First-principles data

Within DFT (PBEsol), monoclinic ordered Si$_{0.5}$Ge$_{0.125}$Sn$_{0.375}$ (Cm, monoclinic) is found to have a density of states within about 0.2 eV of the Fermi level of 0.038 states/eV per atom. Within vdW-DF3-opt1, trigonal InGeAlTe$_3$ (P3m1, trigonal) is found to have a density of states within about 0.2 eV of the Fermi level of 0.259 states/eV per atom. Within r2SCAN+rVV10, ThCr2Si2-type LaCo$_2$P$_2$ (at 6 GPa) is found to have a density of states within about 0.2 eV of the Fermi level of 0.563 states/eV per atom, a spin polarisation near the Fermi level of 23.53 % and a largest spin moment on one atom of 0.666 μB. Experiment gives LaCo2P2 (tetragonal, I4/mmm) at ambient pressure an ordered moment of 0.4 μB (for Co). monoclinic Nb$_2$Re$_3$ (C2/m, monoclinic) was studied in BLYP, where its density of states within about 0.2 eV of the Fermi level equals 0.858 states/eV per atom.